[r²SCAN] B-type samarium oxide: highest vibration at Γ, without the longitudinal shift = 589 cm⁻¹, scattering efficiency of the strongest Raman line between 120 and 400 cm⁻¹ = 46.5 10⁻⁹ per cm and steradian, share of the strongest Raman line between 120 and 400 cm⁻¹ in the spectrum's area = 10 %, scattering efficiency of all the Raman lines between 120 and 400 cm⁻¹, longitudinal ones aside = 157.8 10⁻⁹ per cm and steradian [experiment: Sm2O3 (Ia-3): highest zone-centre phonon 554 cm⁻¹ (powder, Raman)]
[r2SCAN+U] Ni2V4O9 (Cc): highest vibration at Γ, without the longitudinal shift = 677 cm⁻¹, share of the strongest infrared line in the strength of all = 6 %, strength of the strongest infrared line = 1195 km/mol per formula unit, strength per volume of all the infrared lines = 131.54 km/mol per Å³